First-principles data

[HSE06] titanium(IV) oxide (space group P3̄1m, trigonal): average volume per atom = 10 Å3/atom; vs measured: TiO2 (P42/mnm): volume 10.41 Å³/atom (diffraction)
[r2SCAN] YScTe₂Se₂ (space group P1̄, triclinic): average volume per atom = 28 Å3/atom
[r2SCAN+rVV10] Cs₄Na₂Y₂(O₂)F₁₀ (space group Fmmm, orthorhombic): average volume per atom = 19 Å3/atom
[HSEsol] MgAuAlS3 (space group R3m): average volume per atom = 21 Å3/atom
[r2SCAN] HfTi2O (space group Cmmm): average volume per atom = 14 Å3/atom
[r2SCAN] MgIr₈Al₇ (space group P4/mmm, tetragonal): average volume per atom = 14 Å3/atom
[r2SCAN] CaTiGe₂Se₆ (space group R3, rhombohedral): average volume per atom = 26 Å3/atom
[r2SCAN+rVV10] CaPt₂B (space group P6₂22, hexagonal): average volume per atom = 16 Å3/atom
[r2SCAN+rVV10] Ir₂GaGe (space group Pmn2₁, orthorhombic): average volume per atom = 15 Å3/atom
[r2SCAN] NiSi3P4 (space group Pmc21): average volume per atom = 17 Å3/atom; vs measured: NiSi3P4 (I-42m): volume 17.22 Å³/atom (diffraction)
[HSE06] CdZn5Se3S3 (space group Pmc21): average volume per atom = 22 Å3/atom
[r2SCAN] Ba2Mg17 (space group R-3m): average volume per atom = 26 Å3/atom
[r2SCAN+U] KCuFe(PO₄)₂ (space group P2₁/c, monoclinic): average volume per atom = 12 Å3/atom; vs measured: volume 12.39 Å³/atom (293 K, diffraction)
[PBEsol] Nb₉AuIn (space group R3m, rhombohedral): average volume per atom = 18 Å3/atom
[r2SCAN] CuAl₄BSe₈ (space group F4̄3m, cubic): average volume per atom = 20 Å3/atom
[r2SCAN] Fe₂CoNi (space group P2/m, monoclinic): average volume per atom = 11 Å3/atom